DFT-r2SCAN gives LuLi3As2 (space group P-3m1) a density of 5.699 g/cm³, a mean distance to the nearest neighbour of 2.593 Å, a lattice constant a of 4.175 Å, a lattice constant c of 6.671 Å and a mean distance from the Lu site to its 6 nearest neighbours of 2.922 Å.
DFT-r2SCAN gives AuAg5 (space group Pmmm) a density of 11.77 g/cm³, a mean distance to the nearest neighbour of 2.868 Å, a lattice constant a of 2.868 Å, a lattice constant b of 4.146 Å, a lattice constant c of 8.732 Å and a mean distance from the Au site to its 12 nearest neighbours of 2.908 Å.
DFT-r2SCAN predicts that Sn2InN (space group R3m) has a density of 7.201 g/cm³, a mean distance to the nearest neighbour of 2.644 Å, a lattice constant a of 3.311 Å, a lattice constant c of 26.68 Å and a mean distance from the Sn site to its 3 nearest neighbours of 2.550 Å.
DFT-HSE06 gives TiLa2CaO6 (space group C2/m) a density of 5.663 g/cm³, a mean distance to the nearest neighbour of 2.070 Å, a lattice constant a of 9.890 Å, a lattice constant b of 5.711 Å, a lattice constant c of 5.756 Å and a β of the conventional cell of 123.6 °.
DFT-r2SCAN gives SnSi5 (space group Imm2) a density of 3.226 g/cm³, a mean distance to the nearest neighbour of 2.389 Å, a lattice constant a of 3.969 Å, a lattice constant b of 11.92 Å, a lattice constant c of 5.640 Å and a mean distance from the Sn site to its 4 nearest neighbours of 2.575 Å.
DFT-r2SCAN predicts that ullmannite-type BiIrSe has a density of 12.49 g/cm³, a mean distance to the nearest neighbour of 2.610 Å, a lattice constant a of 6.345 Å and a mean distance from the Se site to its 4 nearest neighbours of 2.612 Å. In experiments on it, the density is 12.82 g/cm³ (pyrite type, 298 K, ordered, X-ray density) and a = 6.29 Å (pyrite type, 298 K, ordered).
r2SCAN+rVV10 gives Pt2WS6 (space group C2/m) a density of 7.148 g/cm³, a mean distance to the nearest neighbour of 2.392 Å, a lattice constant a of 11.49 Å, a lattice constant b of 3.462 Å, a lattice constant c of 9.877 Å and a β of the conventional cell of 115.0 °.
DFT-r2SCAN predicts that LiNbO3-type ZnSnO3 (space group R3c) has a density of 6.857 g/cm³, a mean distance to the nearest neighbour of 2.002 Å, a lattice constant a of 5.270 Å and a mean distance from the Zn site to its 3 nearest neighbours of 1.992 Å. In experiments on it, a = 5.262, c = 14.003 Å (powder).
DFT-HSE06 gives SnZr3O8 (space group Cm) a density of 4.950 g/cm³, a mean distance to the nearest neighbour of 1.995 Å, a lattice constant a of 13.16 Å, a lattice constant b of 3.967 Å, a lattice constant c of 7.000 Å and a β of the conventional cell of 107.2 °.
DFT-HSE06 predicts that Ta2Nb2Co4Si3Ge (space group I-42m) has a density of 8.948 g/cm³, a mean distance to the nearest neighbour of 2.405 Å, a lattice constant a of 5.587 Å, a lattice constant c of 11.18 Å, a mean distance from Si to its 4 nearest neighbours of 2.411 Å and a mean distance from Ge to its 4 nearest neighbours of 2.446 Å.
DFT-r2SCAN gives Hf2LaBaO5 (space group P4/mmm) a density of 8.732 g/cm³, a mean distance to the nearest neighbour of 2.260 Å, a lattice constant a of 4.169 Å, a lattice constant c of 7.805 Å and a mean distance from the Hf site to its 5 nearest neighbours of 2.095 Å.
DFT-r2SCAN gives Cd4Zn2SeTe5 (space group P3m1) a density of 5.634 g/cm³, a mean distance to the nearest neighbour of 2.693 Å, a lattice constant a of 4.477 Å, a lattice constant c of 22.03 Å and a mean distance from the Zn site to its 4 nearest neighbours of 2.668 Å.
DFT-PBEsol predicts that SnCoF6 (space group R-3) has a density of 4.452 g/cm³, a mean distance to the nearest neighbour of 1.992 Å, a lattice constant c of 13.77 Å and a mean distance from the Sn site to its 6 nearest neighbours of 1.989 Å. Experimentally, SnCoF6 (R-3) has c = 13.93 Å (powder, uncertain last digit).
DFT-r2SCAN gives YPt2Zn3 (space group Imm2) a density of 11.19 g/cm³, a mean distance to the nearest neighbour of 2.664 Å, a lattice constant a of 5.060 Å, a lattice constant b of 5.513 Å, a lattice constant c of 7.184 Å and a mean distance from the Zn site to its first shell of neighbours of 2.870 Å.
DFT-r2SCAN gives InRu3Zr2 (space group P4/mmm) a density of 9.765 g/cm³, a mean distance to the nearest neighbour of 2.784 Å, a lattice constant a of 3.256 Å, a lattice constant c of 9.630 Å and a mean distance from the Zr site to its 8 nearest neighbours of 2.798 Å.
DFT-r2SCAN predicts that LiFeBa2 (space group R3m) (remark: not the ground state) has a density of 3.398 g/cm³, a mean distance to the nearest neighbour of 3.139 Å, a lattice constant a of 4.768 Å, a lattice constant c of 25.12 Å and a mean distance from the Fe site to its 3 nearest neighbours of 2.753 Å.
DFT-r2SCAN predicts that CdCsP (space group P4/nmm) has a density of 5.086 g/cm³, a mean distance to the nearest neighbour of 3.013 Å, a lattice constant a of 4.560 Å, a lattice constant c of 8.676 Å and a mean distance from the P site to its 4 nearest neighbours of 2.736 Å.
DFT-HSE06 gives Zn3Cd2Se3TeS (space group Cm) a density of 5.289 g/cm³, a mean distance to the nearest neighbour of 2.487 Å, a lattice constant a of 13.96 Å, a lattice constant b of 4.151 Å, a lattice constant c of 10.25 Å and a β of the conventional cell of 120.2 °.
DFT-r2SCAN gives spinel cadmium gallate (space group Fd-3m) a density of 6.566 g/cm³, a mean distance to the nearest neighbour of 2.028 Å, a lattice constant a of 8.614 Å and a mean distance from the Ga site to its 6 nearest neighbours of 2.010 Å. In the lab, CdGa2O4 (Fd-3m) shows a density of 6.62 g/cm³ (spinel, X-ray density) and a = 8.605 Å (spinel).
DFT-r2SCAN predicts that Cd5ZnTe6 (space group R3) has a density of 5.660 g/cm³, a mean distance to the nearest neighbour of 2.760 Å, a lattice constant a of 7.926 Å, a lattice constant c of 22.54 Å and a mean distance from the Zn site to its 4 nearest neighbours of 2.674 Å.
DFT-r2SCAN gives Ru2Ti2C3 (space group C2/m) a density of 7.005 g/cm³, a mean distance to the nearest neighbour of 2.058 Å, a lattice constant a of 10.04 Å, a lattice constant b of 3.105 Å, a lattice constant c of 5.251 Å and a β of the conventional cell of 104.7 °.
DFT-r2SCAN predicts that FeZn2Cu (space group P4/mmm) has a density of 8.281 g/cm³, a mean distance to the nearest neighbour of 2.588 Å, a lattice constant a of 2.622 Å, a lattice constant c of 7.294 Å and a mean distance from the Zn site to its 12 nearest neighbours of 2.608 Å.
DFT-r2SCAN gives LiPt5 (space group C2/m) a density of 18.47 g/cm³, a mean distance to the nearest neighbour of 2.684 Å, a lattice constant a of 12.21 Å, a lattice constant b of 2.732 Å, a lattice constant c of 5.436 Å and a β of the conventional cell of 103.0 °.
DFT-r2SCAN predicts that Ca2SrAs2 (space group P-3m1) has a density of 3.435 g/cm³, a mean distance to the nearest neighbour of 2.994 Å, a lattice constant a of 4.817 Å, a lattice constant c of 7.640 Å and a mean distance from the As site to its 7 nearest neighbours of 3.119 Å.
DFT-HSE06 predicts that Ca2CN2O (space group R-3m) has a density of 2.673 g/cm³, a mean distance to the nearest neighbour of 1.829 Å, a lattice constant a of 3.550 Å, a lattice constant c of 23.25 Å and a mean distance from the Ca site to its 6 nearest neighbours of 2.441 Å.
DFT-r2SCAN gives AuRhTi (space group C2/c) a density of 12.37 g/cm³, a mean distance to the nearest neighbour of 2.628 Å, a lattice constant a of 4.938 Å, a lattice constant b of 8.253 Å, a lattice constant c of 4.906 Å and a β of the conventional cell of 111.0 °.
DFT-r2SCAN gives AgCuY2Se4 (space group Cm) a density of 5.580 g/cm³, a mean distance to the nearest neighbour of 2.619 Å, a lattice constant a of 15.07 Å, a lattice constant b of 4.140 Å, a lattice constant c of 7.166 Å and a β of the conventional cell of 117.7 °.
DFT-r2SCAN gives ZnCo4Hf3 (space group R-3m) a density of 11.87 g/cm³, a mean distance to the nearest neighbour of 2.621 Å, a lattice constant a of 4.349 Å, a lattice constant c of 21.43 Å and a mean distance from the Hf site to its first shell of neighbours of 2.804 Å.
DFT-PBEsol predicts that ordered Mo0.5W0.5C (space group P-1) has a density of 11.59 g/cm³, a mean distance to the nearest neighbour of 2.120 Å, a lattice constant a of 4.233 Å, a lattice constant b of 4.233 Å, a lattice constant c of 5.094 Å and a mean distance from W to its 5 nearest neighbours of 2.128 Å.
DFT-PBEsol gives PdZrSi (space group F-43m) a density of 6.820 g/cm³, a mean distance to the nearest neighbour of 2.613 Å, a lattice constant a of 6.035 Å and a mean distance from the Si site to its 4 nearest neighbours of 2.613 Å.
DFT-r2SCAN gives hafnium indium carbide MAX phase (space group P6_3/mmc) a density of 11.41 g/cm³, a mean distance to the nearest neighbour of 2.484 Å, a lattice constant a of 3.315 Å, a lattice constant c of 14.79 Å and a mean distance from the In site to its 12 nearest neighbours of 3.225 Å. As measured, it has a density of 11.57 g/cm³ (theoretical density from lattice parameters) and a = 3.31 Å (powder, X-ray diffraction).
DFT-r2SCAN predicts that PtLa2Ge3 (space group Imm2) has a density of 8.225 g/cm³, a mean distance to the nearest neighbour of 2.727 Å, a lattice constant a of 4.313 Å, a lattice constant b of 4.366 Å, a lattice constant c of 14.81 Å and a mean distance from the Ge site to its 3 nearest neighbours of 2.493 Å.